Calculated properties

At the hybrid DFT (HSE06) level, monoclinic silver carbonate shows a theoretical smallest direct gap of 2.681 eV.
At the MACE-MPA-0 (machine-learned potential) level, Co2Mn in I4/mcm shows a formation energy of 0.27 eV/atom.
According to PBEsol+DMFT, Au$_2$Ti in No. 191 has a largest lasting moment of a d shell in the paramagnet of 0.259 μB, a largest instantaneous moment of a d shell of 1.683 μB and a mass enhancement of the quasiparticles of 1.242.
As measured, UAs (Fm-3m) has an ordered moment of 2.2 μB (for U). At the DFT (r2SCAN) level, uranium arsenide in No. 194 (started as NiAs type) (remark: doubtful: the cell isn't fully relaxed) shows a density of states within about 0.2 eV of the Fermi level of 1.321 states/eV per atom, a mean Fermi velocity of 1.431 10⁵ m/s, a spin polarisation near the Fermi level of 83.16 %, a shear modulus (Hill average) of 24.59 GPa, a Young's modulus (Hill average) of 64.17 GPa and a largest spin moment on one atom of 2.681 μB.
At the HSE12s level, Bi$_2$OSe$_2$ in No. 129 (at 2 GPa) shows a theoretical smallest direct gap of 1.066 eV.
According to optB86b-vdW, Y$_2$Zn$_{17}$ in No. 166 has a density of states within about 0.4 eV of the Fermi level of 0.248 states/eV per atom.
According to LAK, AgSbSn in No. 156 (+1% biaxial strain in the (0001) plane) has a density of states within about 0.2 eV of the Fermi level of 0.339 states/eV per atom, a mean Fermi velocity of 8.006 10⁵ m/s, an energy relative to the unstrained cell of 0.697 meV/atom and a mean in-plane stress, positive in tension of 0.482 GPa.
In experiments on unstrained Co (phase not stated), the saturation moment per atom is 1.72 μB (saturation moment). According to DFT (r2SCAN), Co in P4132 (-1.5% biaxial strain in the (110) plane) has a net magnetic moment of 1.80 μB/atom.